PBEsol gives ZnMgSc4S8 (F-43m) a theoretical widest gap near the Fermi level of 0.875 eV and a theoretical gap between filled and empty levels of 0.875 eV.
HSE06 gives the Ca_{Mg} defect in MnMgTe2 (P-4m2) (substituted fraction x = 1/8) a theoretical widest gap near the Fermi level of 3.244 eV, a theoretical gap between filled and empty levels of 3.244 eV, a net spin moment of the cell of 0.000 μB and a largest spin moment on one atom of 4.421 μB.
PBE+D3(BJ) gives Al4TeSe2S (P3m1) a theoretical widest gap near the Fermi level of 0.583 eV and a theoretical gap between filled and empty levels of 0.583 eV.
When GeO2 (rutile, P42/mnm) is measured, the band gap is 4.68 eV. revPBE+D3(BJ) gives GeO2 (I4_1/amd) a theoretical widest gap near the Fermi level of 2.287 eV and a theoretical gap between filled and empty levels of 2.287 eV.
r2SCAN predicts that Mo2W2Te5SSe2 (Cm) has a theoretical widest gap near the Fermi level of 0.872 eV and a theoretical gap between filled and empty levels of 0.872 eV.
HSE06 gives the Ga_{Ti} defect (site 1 of 2) in Ti5SiN8 (I-4) (substituted fraction x = 1/10) a theoretical widest gap near the Fermi level of 2.108 eV, a theoretical gap between filled and empty levels of 0.000 eV, a net spin moment of the cell of 0.995 μB and a largest spin moment on one atom of 0.070 μB.
MS2 gives Bi2O2Se (I4/mmm) a theoretical widest gap near the Fermi level of 0.594 eV and a theoretical gap between filled and empty levels of 0.594 eV.
Measurements on undoped BAs (cubic (zinc blende), F-43m) find a band gap of 1.82 eV (single crystal, 300 K, UV-visible absorption). mBJ gives the P_{As} defect in cubic BAs (substituted fraction x = 1/27) a theoretical widest gap near the Fermi level of 1.765 eV and a theoretical gap between filled and empty levels of 1.765 eV.
optB88-vdW gives Sn substituting for Ga (site 2 of 2) in InGa2N3 (P63mc) (1 in 12) a theoretical widest gap near the Fermi level of 0.252 eV and a theoretical gap between filled and empty levels of 0.000 eV.
When CuGaO2 (R-3m) is measured, the band gap is 2.55 eV (powder, optical absorption). r2SCAN predicts that delafossite CuGaO2 (R-3m) has a theoretical widest gap near the Fermi level of 1.297 eV and a theoretical gap between filled and empty levels of 1.297 eV.
Measurements on undoped WO3 (γ, monoclinic I) find a band gap of 2.6 eV (298 K). PBE predicts that a neutral H interstitial in WO3 (Pm-3m) (32-atom cell) has a theoretical widest gap near the Fermi level of 0.232 eV and a theoretical gap between filled and empty levels of 0.095 eV.
When TiHfO4 (orthorhombic, Pbcn) is measured, the optical gap is 3.42 eV (nanostructure, nanocrystalline sputtered film, allowed indirect transition, optical transmission). r²SCAN+rVV10 predicts that the V_{O}^{×} defect (site 4 of 4) in TiHfO4 (P2_1) (simulation box of 24 atoms) has a theoretical widest gap near the Fermi level of 2.867 eV and a theoretical gap between filled and empty levels of 0.085 eV.
HSE06 predicts that the Pb_{In} defect in GaInCu2O4 (P-3m1) (substituted fraction x = 1/4) has a theoretical widest gap near the Fermi level of 0.584 eV and a theoretical gap between filled and empty levels of 0.000 eV.
HSE06@PBE gives the Sb_{P} defect (next to 3 Al and 1 Ga) in Al3Ga3P2N4 (Cm) (substituted fraction x = 1/6) a theoretical widest gap near the Fermi level of 2.564 eV and a theoretical gap between filled and empty levels of 2.564 eV.
HSE06 gives SnPb2O4 (P4_2/mbc) a theoretical widest gap near the Fermi level of 3.118 eV and a theoretical gap between filled and empty levels of 3.118 eV.
r²SCAN+D3(BJ)+SOC gives the Se_{S}^{×} defect in Sb2SSeI2 (P2_1/m) (simulation box of 24 atoms) a theoretical widest gap near the Fermi level of 1.446 eV and a theoretical gap between filled and empty levels of 1.446 eV.
BLYP predicts that the Hf_{i}^{×} defect in ZrHfO4 (P2_1/m) (simulation box of 24 atoms) has a theoretical widest gap near the Fermi level of 2.160 eV and a theoretical gap between filled and empty levels of 1.060 eV.
PBEsol gives a neutral Al-on-P antisite (site 2 of 2) in Al5P2As3 (R3m) (70-atom cell) a theoretical widest gap near the Fermi level of 0.455 eV and a theoretical gap between filled and empty levels of 0.000 eV.
rev-vdW-DF2 gives AlSc2YN4 (C2/m) (+1% biaxial strain in the (100) plane (hexagonal {0001})) a theoretical widest gap near the Fermi level of 0.432 eV and a theoretical gap between filled and empty levels of 0.432 eV.
PBEsol predicts that In4AsPO10 (P1) has a theoretical widest gap near the Fermi level of 1.756 eV and a theoretical gap between filled and empty levels of 1.756 eV.
HSE06 predicts that the S_{I} defect in a sheet of ZnI2 (substituted fraction x = 1/24) has a theoretical widest gap near the Fermi level of 2.397 eV, a theoretical gap between filled and empty levels of 1.458 eV, a net spin moment of the cell of 1 μB and a largest spin moment on one atom of 0.485 μB.
HSE06 predicts that the V_{Pt}^{×} defect in a sheet of PtSe2 (simulation box of 36 atoms) has a theoretical widest gap near the Fermi level of 1.062 eV and a theoretical gap between filled and empty levels of 1.062 eV.
r2SCAN gives the N_{C} defect in a sheet of C (substituted fraction x = 1/32) a theoretical widest gap near the Fermi level of 0.207 eV.
PBE+D4 predicts that S substituting for Br in Al2Se2ClBr (Pmm2) (under -1.2% of biaxial strain in the (001) plane (on the ordered crystal's own axes), 1 in 4) has a theoretical widest gap near the Fermi level of 1.143 eV and a theoretical gap between filled and empty levels of 0.000 eV.
PBEsol predicts that a neutral S vacancy (site 1 of 6) in a sheet of As2S3 (20-atom cell) has a theoretical widest gap near the Fermi level of 2.003 eV and a theoretical gap between filled and empty levels of 2.003 eV.
Experimentally, undoped KSrCO3F (P-6m2) has an optical gap of 6.36 eV (single crystal, UV transmission cut-off wavelength). HSE06@PBE gives P substituting for O in KSrCO3F (P-6m2) (1 in 18) a theoretical widest gap near the Fermi level of 2.215 eV, a theoretical gap between filled and empty levels of 1.877 eV, a net spin moment of the cell of 1 μB and a largest spin moment on one atom of 0.291 μB.
LDA gives Bi substituting for S in a sheet of Al2SeS (1 in 8) a theoretical widest gap near the Fermi level of 1.228 eV and a theoretical gap between filled and empty levels of 0.212 eV.
r2SCAN gives Al2In3P4As (Cm) a theoretical widest gap near the Fermi level of 1.643 eV and a theoretical gap between filled and empty levels of 1.643 eV.
As measured, GaP (P63mc) has a band gap of 2.19 eV (nanostructure, film, 10 K, photoluminescence excitation). PBE+D3 gives the V_{Ga}^{×} defect in 2H-GaP (simulation box of 36 atoms) a theoretical widest gap near the Fermi level of 1.132 eV and a theoretical gap between filled and empty levels of 0.000 eV.
r2SCAN predicts that Ga substituting for Sn in SnSi4C5 (P3m1) (1 in 7) (remark: doubtful: the moment doesn't fit the electron count, so bands are partly filled on this k-mesh) has a theoretical widest gap near the Fermi level of 0.857 eV and a theoretical gap between filled and empty levels of 0.000 eV.
Experimentally, undoped AlN (P63mc) has a band gap of 6.0 eV (direct). PBE gives the V_{N}^{×} defect in AlN (simulation box of 36 atoms) a theoretical widest gap near the Fermi level of 2.685 eV and a theoretical gap between filled and empty levels of 0.000 eV.
When undoped TlI (Cmcm) is measured, the band gap is 2.79 eV. LDA predicts that the I_{i}^{×} defect in cubic TlI (simulation box of 32 atoms) (remark: doubtful) has a theoretical widest gap near the Fermi level of 0.497 eV and a theoretical gap between filled and empty levels of 0.000 eV.